BAlAsBi [P3m1, #156]
functional: PBE
lowest optical phonon at the zone centre (negative if imaginary): 59.19 cm⁻¹

W2MoS5Se, 2D slab
functional: GLLB-SC
computed smallest direct gap: 2.291 eV

SnGe3Te4 [Cm]
functional: SCAN
volume: 28.1 Å³/atom

2H-WTe2
functional: TASK
computed smallest direct gap: 1.071 eV

BiSbSe2 [P3m1, #156]
functional: PBE+D3(BJ)
density: 7.130 g/cm³
mean distance to the nearest neighbour: 2.886 Å
lattice constant a: 4.097 Å
lattice constant c: 23.48 Å
mean distance from the Se site to its first shell of neighbours: 2.945 Å

TaNb2BiO10 [Amm2, #38]
functional: PET-OMat-S+D3(BJ) (machine-learned potential)
remark: without LO-TO splitting
highest zone-center phonon: 937 cm-1

ZrTi5N6 [C2/m, #12]
functional: GFN1-xTB (tight binding)
shear modulus (Hill average): 112.0 GPa
Young's modulus (Hill average): 289.3 GPa

GeSi2N4 [P21/m, #11]
functional: PBE+D3(BJ)
remark: doubtful
electron effective mass: 0.51 m_e

TaNb5C5 [Cm, #8]
functional: SCAN
computed band gap: 0.00 eV

WMo2 [Fmmm, #69], biaxial ε∥ = -1.5%, (001) plane
functional: SevenNet-l3i5 (machine-learned potential)
remark: without LO-TO splitting
highest zone-center phonon: 224 cm-1

GaAlAsP [Pmm2, #25], under 4.5 GPa
functional: B3LYP
computed smallest direct gap: 2.735 eV

InGa2AlAs4 [P-4m2], -3.6% uniaxial strain along [100], other dimensions held
functional: PBEsol
mean distance to the nearest neighbour: 2.444 Å
shortest distance from As to its first shell of neighbours: 2.417 Å
longest distance from As to its first shell of neighbours: 2.579 Å

ZnCl2 [R-3m, #166]
functional: PBEsol
computed smallest direct gap: 4.140 eV

Ge2Sc2Te5 [P-3m1, #164], biaxial ε∥ = -2.4%, (0001) plane
functional: GLLB-SC
computed smallest direct gap: 1.242 eV

MoReS3Te [P3m1, #156]
functional: PBE+D3(BJ)
density of states within about 0.2 eV of the Fermi level: 0.484 states/eV per atom
spin polarisation near the Fermi level: 5.79 %
largest spin moment on one atom: 0.227 μB

ScInN2 [C2/m, #12]
functional: PET-MAD-S 1.6 (machine-learned potential)
bulk modulus: 193 GPa

Sr2BiTaO6 [I4/m]
functional: PBE
electron effective mass: 0.60 m_e

antiperovskite Mn3GaC [Pm-3m, #221], FM ordering
functional: PBEsol
magnetic moment: 0.79 μB/atom
measured: Mn3GaC (Pm-3m): saturation moment per atom = 0.6622 μB (powder, in a saturating field, 4.2 K, high-field magnetisation)

Rb2Ni3S4 [Fmmm, #69], -1.5% strain applied along the [010] axis
functional: HSE06
computed band gap: 2.25 eV

LiPbSn [P63/mmc, #194]
functional: MACE-MPA-0 (machine-learned potential)
elastic constant C11: 43.91 GPa
elastic constant C12: 56.52 GPa
elastic constant C13: 8.87 GPa
elastic constant C33: 67.66 GPa
elastic constant C44: 4.78 GPa

Cd2SeS [R3m, #160]
functional: Stillinger-Weber (force field)
energy relative to the P-4m2 order: 1.663 meV/atom

Sc2GaAlN4 [R3m, #160], under 3 GPa
functional: PBE
lattice constant a: 3.075 Å
lattice constant c: 29.88 Å
density: 4.941 g/cm³
mean distance to the nearest neighbour: 2.150 Å
shortest distance from Al to its first shell of neighbours: 2.102 Å
longest distance from Al to its first shell of neighbours: 2.104 Å

InBP2 [R3m, #160], biaxial ε∥ = +1.2%, (0001) plane
functional: PET-MAD-S 1.6 (machine-learned potential)
energy relative to the unstrained cell: 2.295 meV/atom
mean in-plane stress, positive in tension: 1.730 GPa

ZrTiSi4 [Amm2, #38]
functional: PBEsol
volume: 15.1 Å³/atom